DFT results

Formula & Symmetry & Case & Functional & Remark & Result & lab value \\
\hline
tetragonal Ca2RhN2(001) surface & I4/mmm & t_film = 18.4 Å & optB88-vdW & - & work function 2.81 eV & - \\
monoclinic AgPdZnSi2 & C2 & - & DFT (r2SCAN) & - & volume 16.8 A^3/atom & - \\
tetragonal Mg2AgAlS4(100) surface & I-42m & t_film = 11.3 Å & PBEsol+D3(BJ) & - & electron affinity (EA) 4.49 eV & - \\
CdI2-type ZrTe2 & - & Y_Zr center, 1 of 9 replaced & rSCAN & - & electronic density of states near the Fermi level (within about 0.4 eV) 0.216 states/eV per atom & - \\
rhombohedral Pb4Sn3S7 & R3m & - & AM05 & doubtful: it includes the strain energy of another functional's geometry & enthalpy of formation -0.44 eV atom⁻¹ & - \\
monoclinic TeSe5(100) surface & C2 & t_film = 15.8 Å & DFT-PBEsol & - & γ_surf 0.37 J/m^2 & - \\
In3N2P & P1 & O substituting for N (site 3 of 4), 1 in 8 & DFT (r2SCAN) & - & a 3.758 angstrom; cell parameter along the b axis 6.136 angstrom; lattice parameter c 9.973 angstrom; average distance from the dopant site to its 4 nearest neighbors 2.335 angstrom; relative change in mean atomic volume 1.073 % & - \\
trigonal LaCuGa & P31m & Pt_Cu center (next to 3 Ga and 6 La), 1 of 18 replaced & DFT (r2SCAN) & - & a 7.226 angstrom; lattice parameter c 4.160 angstrom; average distance from the dopant site to its 9 nearest neighbors 2.962 angstrom; relative change in mean atomic volume 0.583 % & - \\
cubic LiMgPdSn & F-43m & - & DFT (r2SCAN) & - & a 6.456 angstrom; theoretical density 6.327 g/cm^3; mean NN distance 2.796 angstrom; minimum atomic pair distance r_min 2.796 angstrom & a = 6.42 Å (diffraction) \\
tetragonal TiAu2Al(110) surface & P4/mmm & t_film = 8.6 Å & r2SCAN+rVV10 & - & largest single-site spin moment (m_max) 1.291 μB & - \\
rhombohedral ZnSnSbBi & R3m & - & DFT-PBEsol & - & bulk modulus K 42 GPa & - \\
hexagonal La3Co3Bi(0001) surface & P63/m & t_film = 4.2 Å & PBEsol+DMFT & - & largest paramagnetic-state d-shell local moment at long times 0.184 μB; max. d-shell μ_inst 1.373 μB & - \\